Simulation summary

compound; symmetry; case; functional; remark; net magnetic moment μ [μB/atom]; experimental value
face-centered cubic Co; -; -; LDA; -; 1.60; saturation moment per atom = 1.7 μB (close-packed cubic)
LiMnO3Rb; Cmcm, #63; -; PBE+U; -; 0.00; -
S2Se2TaV; P3m1, #156; pressure: 1.5 GPa; vdW-DF-C09; -; 0.10; -
L12 FeNi3; Pm-3m, #221; -; LAK; -; 1.37; saturation moment per atom = 1.183 μB (magnetic induction)
FeGaO2I2; -; sheet; rSCAN; -; 0.00; -
VAlO3; R-3; -4.5% biaxial strain in the (0001) plane; LAK; -; 0.40; -
Fe3Ir; Cmmm, #65; pressure: 4 GPa; PBEsol; -; 2.01; -
B2C4Lu2Ni3; Cmmm, #65; -; PBE; -; 0.00; -
MnHfO2Br2; Pmm2; +3.6% uniaxial strain along [010], other dimensions held; rev-vdW-DF2; -; 0.00; -
Co2GePd2Si; P-6m2, #187; -; BLYP; "not the ground state; doubtful"; 0.25; -
FeNiPt2; P4/mmm, #123; -; PBEsol; not the ground state; 1.16; -
NbO4V; P2_1, #4; -; r2SCAN+D3(BJ)-ATM; -; 0.33; -
BaNiO6SnW; F-43m, #216; -; PBEsol; -; 0.20; -
PbCoAsO5; C2/m; -; PBE+U; -; 0.00; -
BrCrS; Pmmn, #59; -; PBEsol; -; 1.00; saturation moment per atom = 0.9167 μB (orthorhombic layered van der Waals, single crystal, in a saturating field, magnetization)
MnO7Sb2Zn; C2, #5; -; LDA; -; 0.45; -